Computed values

Q: What does PBE+D3(BJ) give for Ti3V2S2Se8 (P3m1)?
A: The computed bandgap is 0.0 eV.

Q: What does PBEsol give for rhombohedral LAO (R-3c, rhombohedral)?
A: The εs is 27.
As measured, it has a static permittivity of 23 (rhombohedral perovskite, 298 K).

Q: What does MACE-MPA-0 (machine-learned potential) give for tetragonal Li2PbNb2O7 (I4/mmm, tetragonal)?
A: The ΔEf is -2.4 eV/atom.

Q: What does revPBE give for cubic Li2CdPb (Fm-3m, cubic) (remark: without LO-TO splitting)?
A: The highest optical phonon frequency at Γ is 264 1/cm.

Q: What does PBEsol give for Fe6PdNi (P4/mmm) (-3% biaxial strain in the (001) plane)?
A: The lattice constant a is 3.773 angstrom, the c is 6.580 angstrom, the density is 8.869 g cm⁻³, the mean NN distance is 2.473 angstrom, the shortest Pd–X distance (X in the first shell) is 2.566 angstrom and the longest center-to-vertex distance in the Pd coordination polyhedron is 3.290 angstrom.

Q: What does PET-OMat-S (machine-learned potential) give for trigonal RuCoIrSi6 (P3m1, trigonal)?
A: The C44 is 58.36 GPa.

Task: estimate the PBEsol result for AlWMo (I4mm).
Answer: DOS within ~0.2 eV of EF 0.766 states/eV per atom, mean magnitude of the group velocity on the Fermi surface 3.547 10⁵ m/s, polycrystalline shear modulus in the Voigt-Reuss-Hill approximation 98.70 GPa, Hill-averaged Young's modulus 256.8 GPa, C11 343.4 GPa and C12 165.0 GPa

Task: estimate the HSE06 result for a nanosheet of GeGa2Te4.
Answer: computed bandgap 0.0 eV

Q: What does MEAM (force field) give for L12 Ni3Fe (Pm-3m, cubic)?
A: The average volume per atom is 11 Å^3/atom.
Measurements on it find a volume of 11.14 Å³/atom (diffraction).

Task: estimate the PBE result for 10H-silicon carbide (P3m1, trigonal) (+2% uniaxial strain along [1-100]).
Answer: average volume per atom 11 Å^3/atom
Experiment gives unstrained SiC (P3m1) a volume of 10.34 Å³/atom (diffraction).

Q: What does SevenNet-l3i5 (machine-learned potential) give for cubic ordered BaZr0.5Ti0.5O3 (Fm-3m, cubic)?
A: The compression modulus is 156 GPa.

Task: estimate the GW (G0W0@PBE) result for hexagonal lead(II) chloride (P63mc, hexagonal).
Answer: computed bandgap 4.7 eV
As measured, PbCl2 (orthorhombic, Pnma) has a band gap of 4.88 eV (298 K).

Task: estimate the PBEsol result for orthorhombic Cd3BiAs (Cmme, orthorhombic).
Answer: ΔEf 0.1 eV/atom

Q: What does LDA give for tetragonal LaLuAl2O6 (P4/mmm, tetragonal)?
A: The density is 7.741 g cm⁻³, the mean NN distance is 1.978 angstrom, the lattice constant a is 3.679 angstrom, the c is 7.349 angstrom and the average of the 12 shortest interatomic distances from the Lu site is 2.569 angstrom.

Task: estimate the PBEsol result for ferruccite (sodium fluoroborate) (Cmcm, orthorhombic) (+2.4% shear strain between [010] and [001]).
Answer: lowest zone-center optical phonon frequency (negative if imaginary) 41.44 1/cm, ε∞ (isotropic average) 1.781 and directionally averaged long-wavelength refractive index 1.335
In the lab, unstrained NaBF4 (Cmcm) shows a refractive index of 1.301 (at 589 nm, least principal value).

Task: estimate the GLLB-SC result for rock-salt CaS (Fm-3m).
Answer: computed min. direct gap 5.481 eV
Measurements on CaS (Fm-3m) find a smallest direct gap of 5.34 eV (NaCl structure, 2 K, at X).

Q: What does PBE give for AuAg9In2 (Cmmm) (+2.4% biaxial strain in the (001) plane)?
A: The DOS within ~0.4 eV of EF is 0.303 states/eV per atom and the average in-plane normal stress (+ tensile, − compressive) is 0.670 GPa.

Task: estimate the PBEsol result for tetragonal ordered Mg0.5Hg0.25Zn0.25O (P4mm, tetragonal).
Answer: average volume per atom 11 Å^3/atom

Task: estimate the r2SCAN+rVV10 result for rhombohedral ScAsSe2Te (R3m, rhombohedral).
Answer: average volume per atom 25 Å^3/atom

Q: What does PBE give for hexagonal NiCu (P-6m2, hexagonal)?
A: The ΔEf is 0.0 eV/atom.

Task: estimate the r2SCAN result for trigonal In2GaP2Bi (P3m1, trigonal).
Answer: density 5.715 g cm⁻³, mean NN distance 2.520 angstrom, lattice constant a 4.273 angstrom, c 10.48 angstrom and average of the 4 shortest interatomic distances from the Bi site 2.731 angstrom

Task: estimate the PBEsol result for a nanosheet of SnBiSbTe4.
Answer: computed bandgap 0.7 eV

Task: estimate the r2SCAN result for orthorhombic ordered Hf0.8Ti0.2C (Immm, orthorhombic) (-0.8% biaxial strain in the (100) plane).
Answer: average volume per atom 12 Å^3/atom

Q: What does PW91 give for AgMgAuSn (F-43m) (on the lattice of LiMgAuSn)?
A: The DOS within ~0.2 eV of EF is 0.303 states/eV per atom and the mean magnitude of the group velocity on the Fermi surface is 8.888 10⁵ m/s.